DFT results

Task: estimate the non-SCC DFTB (tight binding) result for β-cristobalite SiO$_2$ [I$\bar{4}$2d, #122] (uniaxially strained by -1% along [001]).
Answer: volume per atom 14 Å³/atom
Measurements on unstrained SiO2 (P3221) find a volume of 12.56 Å³/atom (298 K, diffraction).

Task: estimate the SCAN result for AlB2-type TaB$_2$.
Answer: volume per atom 9 Å³/atom
As measured, TaB2 (P6/mmm) has a volume of 8.98 Å³/atom (diffraction).

Task: estimate the GGA-PBEsol result for K [Fm-3m].
Answer: volume per atom 71 Å³/atom
In the lab, K (Im-3m) shows a volume of 71.77 Å³/atom (66 K, diffraction).

Task: estimate the GGA-PBE result for TiNbC$_2$ [P4/mmm, #123] (superlattice period 1 + 1).
Answer: volume per atom 11 Å³/atom

Task: estimate the r²SCAN result for LiN$_3$ [R$\bar{3}$m, #166].
Answer: volume per atom 11 Å³/atom

Task: estimate the PET-OMat-S (machine-learned potential) result for Nb$_3$CN$_2$ [I4/mmm, #139].
Answer: volume per atom 11 Å³/atom

Q: What does GGA-PBEsol give for Al$_2$Cu [P$\bar{3}$m1, #164]?
A: The volume per atom is 14 Å³/atom.
In experiments on Al2Cu (I4/mcm), the volume is 14.96 Å³/atom (diffraction).

Task: estimate the GGA-PBEsol result for ZrWTi$_2$Si$_4$ [I$\bar{4}$m2, #119].
Answer: volume per atom 16 Å³/atom